{"formula": "CrCl3 (chromium trichloride)", "case": "atomically thin sheet", "xc": "HSE03", "magnetic moment per atom [μB per atom]": 0.0}
{"formula": "FePd2PtNi4", "sg": "P4mm", "case": "+2.25% strain along the [001] axis, no transverse cell relaxation", "xc": "r2SCAN", "magnetic moment per atom [μB per atom]": 0.9}
{"formula": "LiPdCrF6", "sg": "P-31c", "xc": "r2SCAN", "magnetic moment per atom [μB per atom]": 0.1}
{"formula": "Cs6CoZnCl10", "sg": "I-42m", "case": "uniaxial strain ∥ [110]: -0.8%", "xc": "PBEsol", "magnetic moment per atom [μB per atom]": 0.2}
{"formula": "WCr3O8", "sg": "Pm", "case": "biaxially strained by -1.5% in the (001) plane", "xc": "r2SCAN", "magnetic moment per atom [μB per atom]": 0.6}
{"formula": "MnCoS2", "sg": "R-3m", "xc": "LDA", "magnetic moment per atom [μB per atom]": 1.1}
{"formula": "AlB2-type CrB2", "sg": "P6/mmm", "xc": "PBEsol", "remark": "not the ground state", "magnetic moment per atom [μB per atom]": 0.2}
{"formula": "Heusler MnNi2Ge", "sg": "Fm-3m", "xc": "optB88-vdW", "magnetic moment per atom [μB per atom]": 0.9}
{"formula": "FePt3Ni2", "sg": "P2/m", "case": "+1.6% (001) biaxial strain, out-of-plane dimension fixed", "xc": "PBEsol", "magnetic moment per atom [μB per atom]": 0.9}
{"formula": "CrTi3ZrN5", "sg": "I4mm", "case": "biaxially strained by -1.6% in the (001) plane", "xc": "PBEsol", "magnetic moment per atom [μB per atom]": 0.2}
{"formula": "MnPdPtNi", "sg": "Pmmm", "xc": "PBE", "magnetic moment per atom [μB per atom]": 1.2}
{"formula": "TiCo2Al", "sg": "P4/mmm", "case": "-4.5% strain along the [001] axis, no transverse cell relaxation", "xc": "PBEsol", "magnetic moment per atom [μB per atom]": 0.1, "measured": "unstrained TiCo2Al (Fm-3m): saturation moment per atom = 0.1875 μB (5 K, SQUID magnetometry)"}
{"formula": "Na2NiCoAs2", "sg": "P-4m2", "xc": "PBE", "magnetic moment per atom [μB per atom]": 0.3}
{"formula": "H4MnO2Cl2", "sg": "C2/m", "xc": "PBE+U", "magnetic moment per atom [μB per atom]": 0.6}
{"formula": "KLaNbRuO6", "sg": "F-43m", "case": "uniaxial strain ∥ [111]: -1.5%", "xc": "r2SCAN", "remark": "doubtful", "magnetic moment per atom [μB per atom]": 0.1}
{"formula": "MnFeCo3Pd3", "sg": "Pmmm", "case": "in the MnFeCo3Ni3 lattice", "xc": "PBE", "magnetic moment per atom [μB per atom]": 1.0}